First-principles data

We ran DD-RSH-CAM on Mn_Zn (site 2 of 3) in Cd3HgZn3Te7 (Cm, no. 8) (site fraction 1/9) and found that its calculated largest energy gap near the Fermi level is 1.496 eV, its calculated HOMO-LUMO energy gap ΔEHL is 1.496 eV, its net spin magnetization integrated over the cell is 5 μB and its maximum local spin moment is 4.620 μB. We ran N12-SX on Co_Si in X1-Lu2SiO5 (site fraction 1/4) and found that its calculated largest energy gap near the Fermi level is 2.492 eV, its calculated HOMO-LUMO energy gap ΔEHL is 1.898 eV, its net spin magnetization integrated over the cell is 5 μB and its maximum local spin moment is 3.117 μB. As measured, undoped Lu2SiO5 (C2/c) has an optical gap of 6.6 eV (8 K). We ran HSEsol on neutral V_Se (site 1 of 4) in SnPt2S2Se4 (Cm, no. 8) (36-atom supercell) (remark: doubtful) and found that its calculated largest energy gap near the Fermi level is 0.696 eV. We ran HSE06 on Pb substituting for Bi (site 1 of 2) in MgBiO3 (R3) (25% Pb) (remark: doubtful) and found that its calculated largest energy gap near the Fermi level is 0.850 eV. When Li_Na in Na2ZnSn2S6 (Fdd2, no. 43) (site fraction 1/8) is calculated with DD-RSH-CAM, the calculated largest energy gap near the Fermi level is 3.735 eV and the calculated HOMO-LUMO energy gap ΔEHL is 3.735 eV. In experiments on undoped Na2ZnSn2S6 (orthorhombic, Fdd2), the band gap is 2.71 eV. When Bi_Ta in LaTaO4 (Cmc21, no. 36) (site fraction 1/4) is calculated with r2SCANh, the calculated largest energy gap near the Fermi level is 3.633 eV and the calculated HOMO-LUMO energy gap ΔEHL is 3.633 eV. We ran HLE16 on Y_Sc in Sc2S2Se (Immm, no. 71) (site fraction 1/18) and found that its calculated largest energy gap near the Fermi level is 1.678 eV and its calculated HOMO-LUMO energy gap ΔEHL is 1.678 eV. We ran HSE06 on neutral V_Y in a sheet of YHBrI (36-atom supercell) and found that its calculated largest energy gap near the Fermi level is 2.103 eV, its calculated HOMO-LUMO energy gap ΔEHL is 1.340 eV and its net spin magnetization integrated over the cell is 3 μB. We ran r2SCAN on Cu_Mn in MnBiVO5 (P1, no. 1) (site fraction 1/4) (remark: doubtful) and found that its calculated largest energy gap near the Fermi level is 1.063 eV. Measurements on undoped MnBiVO5 (P-1) find a band gap of 1.8 eV (powder, diffuse reflectance). We ran MVS on InGa5P6 (P-4m2) and found that its calculated largest energy gap near the Fermi level is 2.019 eV and its calculated HOMO-LUMO energy gap ΔEHL is 2.019 eV. We ran GW (G0W0 from r2SCAN) on M-type YTaO4 and found that its calculated largest energy gap near the Fermi level is 5.986 eV and its calculated HOMO-LUMO energy gap ΔEHL is 5.986 eV. In the lab, it shows a band gap of 5.0 eV (transmittance). We ran HSE06 on neutral V_Zn (site 2 of 4) in Hg2Zn2SeTe3 (Pm, no. 6) (32-atom supercell) and found that its calculated largest energy gap near the Fermi level is 0.670 eV and its calculated HOMO-LUMO energy gap ΔEHL is 0.000 eV. We ran PBEsol+D3(BJ) on CuSiO3 (Pmma) (remark: not the ground state) and found that its calculated largest energy gap near the Fermi level is 1.792 eV and its calculated HOMO-LUMO energy gap ΔEHL is 0.174 eV. In experiments on CuSiO3 (dehydrated dioptase, R-3), the band gap is 3.52 eV (powder, 300 K, UV-VIS reflectance). When Si_P (site 2 of 2) in Al3P2As (P21, no. 4) (site fraction 1/16) is calculated with HSE06, the calculated largest energy gap near the Fermi level is 2.155 eV and the calculated HOMO-LUMO energy gap ΔEHL is 0.000 eV. When a neutral Al-on-Ga antisite (site 1 of 2) in Ga3AlN4 (I-42m) (32-atom cell) is calculated with HSE06, the calculated largest energy gap near the Fermi level is 3.734 eV and the calculated HOMO-LUMO energy gap ΔEHL is 3.734 eV. In the lab, Al0.25Ga0.75N (alloy) shows an optical gap of 4.2 eV (film, nanostructure, 10 K, approximate absorption edge, waveguide layer in GaN quantum dot heterostructure, photoluminescence excitation). We ran HSE06 on Al_B in CuBS2 (I-42d, no. 122) (site fraction 1/10) and found that its calculated largest energy gap near the Fermi level is 2.840 eV and its calculated HOMO-LUMO energy gap ΔEHL is 2.840 eV. In experiments on undoped CuBS2 (I-42d), the band gap is 3.61 eV (powder, UV-Vis diffuse reflectance). When CdZn3Si2O8 (Imm2, no. 44) is calculated with mBJ, the calculated largest energy gap near the Fermi level is 3.475 eV and the calculated HOMO-LUMO energy gap ΔEHL is 3.475 eV. We ran PBE0 on a neutral S-on-Te antisite in HfZrS3Te (P2/m) (24-atom cell) and found that its calculated largest energy gap near the Fermi level is 0.656 eV and its calculated HOMO-LUMO energy gap ΔEHL is 0.656 eV. We ran LDA on MgCdS2 (P-4m2, no. 115) and found that its calculated largest energy gap near the Fermi level is 1.693 eV and its calculated HOMO-LUMO energy gap ΔEHL is 1.693 eV. We ran PBEsol on K2Li2ThS4 (C2/m, no. 12) and found that its calculated largest energy gap near the Fermi level is 2.578 eV and its calculated HOMO-LUMO energy gap ΔEHL is 2.578 eV. When Mg12PSe11 (R3m, no. 160) is calculated with HSE06, the calculated largest energy gap near the Fermi level is 2.534 eV, the calculated HOMO-LUMO energy gap ΔEHL is 0.000 eV and the maximum local spin moment is 0.324 μB. We ran PBEsol on Zn_Ag in AgAl3As2Te2 (P-4m2, no. 115) (site fraction 1/4) and found that its calculated largest energy gap near the Fermi level is 0.751 eV and its calculated HOMO-LUMO energy gap ΔEHL is 0.000 eV. We ran DD-PBE0 on Sr4BiBr5 (C2/m, no. 12) and found that its calculated largest energy gap near the Fermi level is 2.679 eV and its calculated HOMO-LUMO energy gap ΔEHL is 2.679 eV. We ran HSE06 on As_N in MgGeN2 (I-42d, no. 122) (site fraction 1/20) and found that its calculated largest energy gap near the Fermi level is 2.911 eV and its calculated HOMO-LUMO energy gap ΔEHL is 2.911 eV. In experiments on MgGeN2 (Pna21), the band gap is 4.28 eV (film, optical transmittance).